Calculated properties

RhAl3 (Pmmn) by PBEsol => room-temperature resistivity 17.4 uOhm cm
Cu2HgTiSe4 (I-42m) by LDA => formation energy per atom -0.46 eV per atom
CaMgK2I6 (Pm) by r2SCAN+rVV10 => lowest optical-branch frequency at the BZ center (negative for an imaginary mode) 27.00 cm⁻¹
ordered Ba0.25Sr0.75Te (P4/mmm) by rev-vdW-DF2 => conduction-band effective mass 0.30 m₀
MnZn2CoSe4 (P-42m), +1.5% uniaxial strain along [001], other dimensions held by SCAN => net magnetic moment μ 1.00 μ_B/atom
WMoRu5Cu (Amm2) by PBEsol => Debye temperature ΘD from the average sound velocity 479.5 K
YAgZn (P-6m2) by optB86b-vdW => formation energy per atom -0.36 eV per atom
L12 Pt3Ti (Pm-3m) by HSE06 => mean atomic volume 14.9 Å^3/atom; vs lab value: volume 14.80 Å³/atom (diffraction)
MoRu7 (Fmm2) by PET-MAD-S 1.6 (machine-learned potential) => lowest optical-branch frequency at the BZ center (negative for an imaginary mode) 98.68 cm⁻¹
Sr2RuGa (R3m) by PET-OMAD-S (machine-learned potential) => lowest optical-branch frequency at the BZ center (negative for an imaginary mode) 75.05 cm⁻¹
RbH2SI (Pmma) by r2SCAN+D3(BJ)-ATM => formation energy per atom -0.86 eV per atom
zinc-blende GaN (F-43m), -2% biaxial strain in the (110) plane by Stillinger-Weber (force field) => mean atomic volume 11.2 Å^3/atom; vs lab value: unstrained GaN (P63mc): volume 11.52 Å³/atom (diffraction)
AuSb (P63/mmc) by PBEsol (remark: doubtful: two programs disagree under PBEsol) => ab-plane electron-phonon resistivity at 300 K 13.25 uOhm cm, phonon contribution to the c-axis resistivity at 300 K 12.87 uOhm cm, electron-phonon coupling constant λ 0.665
Rb3At2IBr3Cl3 (Cm) by PET-MAD-S 1.6+D3(BJ) (machine-learned potential) => mean atomic volume 35.5 Å^3/atom
IrPtCu2 (P4mm) by HSE06 => electronic density of states near the Fermi level (within about 0.2 eV) 0.641 states/eV per atom, avg. Fermi velocity vF 4.448 10⁵ m/s
SrHfSi2O7 (Cmcm) by TASK => conduction-band effective mass 1.72 m₀
Ca2Zn2SeS3 (C2) by PET-OMAD-S (machine-learned potential) => lowest optical-branch frequency at the BZ center (negative for an imaginary mode) 73.40 cm⁻¹
K2Li2TiSe4 (C222), +1.5% shear strain between [100] and [001] by PBEsol => lowest optical-branch frequency at the BZ center (negative for an imaginary mode) 29.13 cm⁻¹, average high-frequency dielectric constant 4.497, long-wavelength index of refraction (isotropic average) 2.121
Bi4Te4SeS (P2/m) by rVV10 (remark: without LO-TO splitting) => highest phonon wavenumber at q = 0 (without LO–TO splitting) 167 cm⁻¹
HfPtNiZn (F-43m), +1% biaxial strain in the (111) plane by HSE12+SOC => calculated band gap 0.00 eV
NiPdAg2O4 (P2/m) by PBEsol => modulus of rigidity (Hill average) 36.03 GPa, VRH-averaged elastic modulus E 99.18 GPa, maximum phonon frequency at Γ (simulation cell) 635.2 cm⁻¹, Poisson's ratio νH in the Hill approximation 0.377, longitudinal sound velocity vl (polycrystalline) 4.938 km s⁻¹, transverse acoustic velocity vT in polycrystalline form 2.197 km s⁻¹
MgNiO2 (Pmmm) by AM05 => mh* (harmonic average over directions) 0.879 m₀, max. atomic spin moment ms 1.177 Bohr magnetons
PdAuZn10 (C2/m) by vdW-DF-cx => electronic density of states near the Fermi level (within about 0.4 eV) 0.235 states/eV per atom
In3GaSe2S2 (R3m), at 6 GPa by HSE06+D3(BJ) => calculated smallest valence-to-conduction band gap at the same k-point 1.782 eV